compound & space group & system & method & remark & result & experiment \\
\hline
tetragonal platinum(II) oxide & P42/mmc, tetragonal & - & r²SCAN & - & theoretical E_gap 0.00 eV & PtO (phase not stated): band gap 1.3 eV (anodic passive film on the metal) \\
tetragonal Be3Fe4Si & I4/mcm, tetragonal & (103) facet & GGA-PBEsol & - & γ_surf 2.83 J/m² & - \\
YFe4Si2 & Pnnm & (010) surface & r²SCAN & - & γ_surf 2.04 J/m² & - \\
monoclinic SnPO3Cl3 & C2/m, monoclinic & (001) facet & r²SCAN & - & E_vac − E_VBM 8.21 eV & - \\
CsAgF6 & Fm-3m & - & r²SCAN & - & volume 27.8 A^3/atom & - \\
hexagonal Cu4Ni6LaCa & P6/mmm, hexagonal & double counting: fixed, kelvin: 600 & PBEsol+DMFT at 600 K with a fixed double counting & - & relative DMFT spectral weight of the magnetic ions at the poorer gap edge (taken as 0 for no gap or a gap set by a wide band) 0.00 % & - \\
rock salt cadmium oxide & - & - & r²SCAN & - & calculated density 8.18 g/cm^3; energy above the convex hull of competing phases -339 meV per atom; cohesive energy 3.21 eV/atom & density 8.15 g/cm³ (cubic, 298 K), cohesive energy 148 kcal/mol \\
BeAlVSiO6 & Pna21 & - & r2SCAN+U & - & calculated density 4.11 g/cm^3; energy above the convex hull of competing phases 53 meV per atom & - \\
tetragonal CoCaN & P42/mmc, tetragonal & (104) facet & GGA-PBEsol & - & γ_surf 1.53 J/m² & - \\
hexagonal Al2Fe2Si3 & P63/mmc, hexagonal & - & r²SCAN & - & theoretical E_gap 0.00 eV & - \\
rhombohedral Ba2SiB2F14 & R3, rhombohedral & - & r²SCAN & - & modulus of rigidity 11 GPa; tensile modulus 31 GPa & - \\
monoclinic Cu2CSe3 & C2, monoclinic & - & r2SCAN+rVV10 & - & E_form -0.04 eV/atom & - \\
triclinic zinc pyrovanadate & P-1, triclinic & - & r²SCAN & - & volume 11.6 A^3/atom & Zn2V2O7 (C2/m): volume 12.71 Å³/atom (diffraction) \\
Fe3WO6 & Ia-3 & - & r2SCAN+U & - & volume 10.9 A^3/atom & - \\
orthorhombic ordered Cs0.25K0.5Li0.25Ge & Pnma, orthorhombic & (101) facet & r²SCAN & may be polar & γ_surf 0.33 J/m² & - \\
triclinic SrP2Se6 & P1, triclinic & - & r²SCAN & - & calculated density 3.76 g/cm^3; energy above the convex hull of competing phases 32 meV per atom; cohesive energy 3.26 eV/atom & - \\